RbK3Na2P2 (P3m1) / DFT-r2SCAN / calculated band-gap energy 0.8 eV
InS (indium monosulfide) (R3m, rhombohedral), on the lattice of InSe / HSE06+D3(BJ) / calculated band-gap energy 1.3 eV; vs observed: unstrained InS (orthorhombic, Pnnm): band gap = 2.11 eV (single crystal, 10 K, optical absorption)
ordered Sn$_{0.9}$Si$_{0.1}$ (I$\bar{4}$, tetragonal) / optB86b-vdW / calculated band-gap energy 0.0 eV
SrLa$_2$AlC (P4/mmm, tetragonal) / DFT-HSE06 / calculated band-gap energy 0.0 eV
SiSSe (Ima2), +2% biaxial strain in the (010) plane / B1WC / calculated band-gap energy 3.6 eV
Ti$_3$Si (Pm$\bar{3}$m, cubic) / DFT-PBEsol / calculated band-gap energy 0.0 eV
B2 cesium bromide / GW (G0W0@HSE06) / calculated band-gap energy 7.1 eV; vs observed: band gap = 7.3 eV
HfRuRh2B (P4/mmm) / HSE12+SOC / calculated band-gap energy 0.0 eV
zinc-blende gallium antimonide (F$\bar{4}$3m, cubic) / N12-SX / calculated band-gap energy 0.8 eV; vs observed: band gap = 0.7 eV (sphalerite)
TaNiCo (P63/mmc), on the lattice of TaIrCo / DFT-HSE06 / calculated band-gap energy 0.0 eV
wurtzite beryllium oxide, -2.25% uniaxial strain along [0001], other dimensions held / DFT-PBEsol / calculated band-gap energy 7.6 eV; vs observed: unstrained BeO (P63mc): band gap = 10.6 eV
Mo$_3$Ta$_2$NbC$_6$ (P$\bar{3}$m1, trigonal) / DFT-r2SCAN / calculated band-gap energy 0.0 eV
Ba$_2$PCl (R$\bar{3}$m, rhombohedral) / HSE06@PBE / calculated band-gap energy 1.8 eV
SbS$_2$ (C2/m, monoclinic), -0.5% biaxial strain in the (001) plane / DD-r2SCANH / calculated band-gap energy 1.3 eV
Mo3Rh2Ni (P-6m2) / PBEsol+SOC / calculated band-gap energy 0.0 eV
NiZnGa (Imma, orthorhombic) / DFT-HSE06 / calculated band-gap energy 0.0 eV
W$_3$N$_2$ (R$\bar{3}$c, rhombohedral) / DFT-r2SCAN / calculated band-gap energy 0.0 eV
CaAgZnSi2 (I-4m2), +3% biaxial strain in the (001) plane, other dimensions held / HSEsol / calculated band-gap energy 0.0 eV
GeTe$_2$ (germanium ditelluride) (Pbcn, orthorhombic), +6.75% shear strain between [100] and [001] / LAK / calculated band-gap energy 0.0 eV; vs observed: GeTe2 (phase not stated): optical gap = 0.84 eV (film, annealed at 60 °C, partly crystallised, Tauc plot)
Sc$_4$FeRu$_3$In$_4$ (Imm2, orthorhombic) / DFT-HSE06 (remark: doubtful: a missing or small moment may come from starting with too little spin, or none) / calculated band-gap energy 0.8 eV
PdGe2 (Pnnm) / HISS / calculated band-gap energy 0.0 eV
Zr3S2Se4 (P3m1) / HSE06+D3(BJ) / calculated band-gap energy 1.0 eV
MgAs$_2$O$_6$ (P$\bar{3}$1m, trigonal), -0.8% uniaxial strain along [11-20] / DD-r2SCANH / calculated band-gap energy 7.2 eV
ZrNbRu (I4mm, tetragonal), on the lattice of TaNbRu / DFT-PBEsol / calculated band-gap energy 0.0 eV